Computed values

formula & space group & system & functional & result & expt. \\
\hline
Pt4GeSi3 & Pm & - & GGA-PBEsol & density of states within about 0.2 eV of the Fermi level 0.236 states/eV per atom & - \\
TlSbO3 & R-3 & lattice parameters set to KSbO3 values & r²SCAN+rVV10 & electron effective mass 0.94 m_e & - \\
M'-yttrium tantalate & - & +0.5% equibiaxial strain in (100) & GGA-PBEsol & lattice constant a 5.088 Å; lattice constant b 5.449 Å; lattice constant c 5.313 Å; density 7.580 g/cm³; mean distance to the nearest neighbour 1.980 Å; shortest distance from Ta to its first shell of neighbours 1.876 Å & YTaO4 (M' monoclinic, P2/c): a = 5.295, b = 5.46, c = 5.108 Å (300 K, P2/a setting, powder XRD, on the paper's own axes), density = 7.55 g/cm³ (lightly doped phosphor) \\
zirconium mononitride & P63/mmc & - & PBE+rVV10L & density of states within about 0.2 eV of the Fermi level 0.272 states/eV per atom & - \\
PbBi2SnO6 & R3 & +2% biaxial strain in the (10-10) plane & HSE06@PBE & theoretical smallest direct gap 3.355 eV & - \\
HfPt3Si4 & Pm & under uniaxial strain of +2.4% in the [100] direction & SCAN & density of states within about 0.2 eV of the Fermi level 0.450 states/eV per atom & - \\
KSb2 & C2/m & - & GGA-PBE & theoretical smallest direct gap 0.740 eV & - \\
WSe3 & P6/mmm & - & GGA-PBEsol & density of states within about 0.4 eV of the Fermi level 0.710 states/eV per atom; shear modulus (Hill average) 31.25 GPa; Young's modulus (Hill average) 80.18 GPa; elastic constant C11 127.2 GPa; elastic constant C12 31.79 GPa; elastic constant C13 18.58 GPa & - \\
Fe5Ni & P-3m1 & - & revTPSS & magnetic moment 2.3 μB/atom & - \\
antifluorite sodium selenide & - & - & GGA-PBEsol & lattice constant a 6.762 Å; density 2.685 g/cm³; mean distance to the nearest neighbour 2.928 Å; shortest distance from Na to its first shell of neighbours 2.928 Å; longest distance from Na to its first shell of neighbours 2.928 Å & a = 6.823 Å (antifluorite), density = 2.61 g/cm³ (fluorite, X-ray) \\
Zr2SiPb & Pmn21 & under uniaxial strain of -1% in the [010] direction & GGA-PBE & theoretical band gap 0.0 eV & - \\
FePtNi2 & R-3m & - & PET-OMat-S (machine-learned potential) & bulk modulus 199 GPa & - \\
CsRbTeI6 & F-43m & - & DFT-LDA & theoretical band gap 0.8 eV & - \\
K2Na3Ag3Se4 & Cm & -2% equibiaxial strain in (001) & PET-OMat-S+D3(BJ) (machine-learned potential) & energy relative to the unstrained cell 3.454 meV/atom; mean in-plane stress, positive in tension -1.022 GPa & - \\
KLaC2O6 & Cm & (001) plane strained biaxially by +3%, remaining dimensions unchanged & PET-MAD-S 1.6 (machine-learned potential) & energy relative to the unstrained cell 7.475 meV/atom; mean in-plane stress, positive in tension 2.776 GPa & - \\
rutile MgF2 & P42/mnm & -2.4% biaxial strain in the (001) plane & GGA-PBEsol & static dielectric constant 5 & unstrained MgF2 (P42/mnm): static permittivity = 5.5 \\